First-principles data

compound & symmetry & case & measured & method & remark & average volume per atom [A^3/atom] \\
\hline
zinc-blende AlP & F-43m & -4.5% uniaxial strain along [110] & - & PBEsol & - & 20 \\
Y2Zr2O7 & Fd-3m & -2.4% biaxial strain in the (001) plane & - & r²SCAN+rVV10 & - & 13 \\
rhombohedral Ga$_{3}$In$_{4}$P$_{2}$As$_{5}$ & R3m, rhombohedral & (0001) plane strained biaxially by -1.2% & - & MACE-MPA-0 (machine-learned potential) & - & 26 \\
orthorhombic Fe$_{3}$Pd & Cmmm, orthorhombic & - & Fe3Pd (Pm-3m): volume = 13.91 Å³/atom (diffraction) & PBEsol & - & 12 \\
orthorhombic HZO (HfZrO$_{4}$) & Cmmm, orthorhombic & uniaxially strained by +2% along [100] & - & PBEsol & - & 13 \\
orthorhombic Al$_{2}$Ga$_{3}$As$_{5}$ & Imm2, orthorhombic & - & - & PBEsol & - & 23 \\
hcp copper & - & - & Cu (Fm-3m): volume = 11.50 Å³/atom (diffraction) & GFN1-xTB (tight binding) & - & 14 \\
Mg2CdPAs & P3m1 & +2.4% biaxial strain in the (0001) plane & - & SevenNet-l3i5 (machine-learned potential) & - & 22 \\
In3P2As & P3m1 & - & - & r²SCAN+D3(BJ) & - & 26 \\
trigonal LuAlO$_{3}$ & P-3m1, trigonal & - & - & MACE-MPA-0 (machine-learned potential) & - & 11 \\
orthorhombic Hf$_{2}$SnBaO$_{6}$ & Pmm2, orthorhombic & (001) plane strained biaxially by -0.8% & - & PBEsol & - & 14 \\
orthorhombic LaSO & Cmce, orthorhombic & uniaxially strained by -1.5% along [100] & unstrained LaSO (Cmce): volume = 19.43 Å³/atom (diffraction) & MACE-MPA-0 (machine-learned potential) & - & 19 \\
trigonal Ga$_{2}$InYO$_{6}$ & P-3m1, trigonal & (0001) plane strained biaxially by +3% & - & PET-OMAD-S (machine-learned potential) & - & 12 \\
orthorhombic lanthanum orthoferrite (LaFeO$_{3}$) & Imma, orthorhombic & - & LaFeO3 (Pnma): volume = 12.11 Å³/atom (diffraction) & MACE-MPA-0 (machine-learned potential) & - & 13 \\
orthorhombic gallium (Ga) & Cmcm, orthorhombic & - & volume = 18.68 Å³/atom (257 K, diffraction) & r2SCAN & - & 18 \\
monoclinic dimolybdenum trisulfide (Mo$_{2}$S$_{3}$) & P2$_{1}$/m, monoclinic & (100) plane strained biaxially by -1.2% & unstrained Mo2S3 (P21/m): volume = 16.48 Å³/atom (diffraction) & GFN1-xTB (tight binding) & doubtful: it relaxed to a cell whose proportions differ from the given one's by over 8% & 18 \\
SiO2 & P1 & -1.2% biaxial strain in the (001) plane & unstrained SiO2 (P1): volume = 14.74 Å³/atom (diffraction) & PBEsol & - & 17 \\
cubic ReScCaSrO$_{6}$ & F-43m, cubic & - & - & MACE-MPA-0 (machine-learned potential) & - & 13 \\
Cd2Hg2S2TeSe & Pm & +2.4% uniaxial strain along [001] & - & Stillinger-Weber (force field) & - & 28 \\
monoclinic SnSi$_{2}$O$_{6}$ & C2, monoclinic & (001) plane strained biaxially by +0.75% & - & PBEsol & - & 14 \\
monoclinic VPt$_{2}$Si & P2$_{1}$/m, monoclinic & - & - & PBE & - & 15 \\
hexagonal zinc sulphide (ZnS) & P6$_{3}$mc, hexagonal & - & ZnS (4-layer polytype, P63mc): volume = 19.81 Å³/atom (diffraction) & PBEsol & - & 19 \\
cubic SnSc$_{3}$Ge & Pm-3m, cubic & - & - & PBE & - & 25 \\
monoclinic AlIn$_{7}$P$_{7}$As & Pm, monoclinic & (001) plane strained biaxially by +0.5% & - & PBEsol & - & 25 \\
SrZn2P2 & P-3m1 & - & - & LDA & - & 19 \\
Lu2CoGa8 & P4/mmm & - & - & PBE & - & 18 \\
AuCuPb4Sn4 & C2 & - & - & PBE & - & 27 \\
trigonal AlGaAsSb & P3m1, trigonal & uniaxially strained by +2.4% along [1-100] & - & PBE & - & 27 \\
GeSnS3Se & P3m1 & - & - & r²SCAN+D3(BJ) & - & 22 \\
chalcopyrite copper aluminum telluride & - & - & - & PET-OMAD-S+D3(BJ) (machine-learned potential) & - & 26 \\
rhombohedral NbTaLi$_{2}$O$_{6}$ & R-3, rhombohedral & uniaxially strained by -1.2% along [0001] & - & SevenNet-0 (machine-learned potential) & - & 11 \\
tetragonal PtFeLaSi$_{2}$ & I-4m2, tetragonal & - & - & PBE & - & 17 \\